Compound & Space group & System & Functional & Remark & Result & measured \\
\hline
CuSnO3 & R-3 & - & HSE06 & not the ground state & max. atomic spin moment m$_{s}$ 0.691 μB & - \\
kesterite ZnAg$_{2}$SiSe$_{4}$ & - & uniaxial [100] strain of +2%, laterally clamped & MACE-MPA-0 (machine-learned potential) & - & strain energy 2.125 meV/atom; σ (uniaxial, tension positive) 1.353 GPa & - \\
rhombohedral KNbO3 & R3m & - & PW91 & without LO-TO splitting & top zone-centre optical mode 576 1/cm & highest zone-centre phonon = 600 cm⁻¹ (A1(TO) frequency) \\
Mn$_{3}$Na$_{4}$K$_{2}$O$_{6}$ & #15 & - & PBE+U & - & max. atomic spin moment m$_{s}$ 4.510 μB & - \\